Calculated properties

ZrNb2Si2C5 in R3m by PBEsol → volume 12.9 Å³ per atom
TiRuAl2 in I-4m2 by r2SCAN → volume 14.3 Å³ per atom
ScInN2 in Pmmn by PBEsol → volume 11.9 Å³ per atom
Ba2Zn2Sb2O in P6_3/mmc by PET-OMAD-S (machine-learned potential) → volume 25.7 Å³ per atom
B2SiGe3P2 in C2 by MS-PBEl → volume 16.5 Å³ per atom
ScRhZn2 in I4/mmm by PET-OMat-S (machine-learned potential) → volume 15.6 Å³ per atom
Ta8MnMo in P-1 by r²SCAN+SOC → volume 17.0 Å³ per atom
calcium selenogallate (CaGa2Se4) in I422 by r2SCAN → volume 25.4 Å³ per atom; vs experiment: CaGa2Se4 (Fddd): volume = 25.00 Å³/atom (diffraction)
TiPdS2 in P-6m2 by LDA+SOC → volume 16.6 Å³ per atom
monoclinic niobium ditelluride in C2/m by optB86b-vdW → volume 26.2 Å³ per atom; vs experiment: volume = 26.20 Å³/atom (diffraction)
indium tantalate (InTaO4) in C2/m by r²SCAN+D3(BJ) → volume 14.1 Å³ per atom; vs experiment: InTaO4 (P2/c): volume = 11.98 Å³/atom (diffraction)
In6Al2Sb5As3 in Cm by PBEsol → volume 30.6 Å³ per atom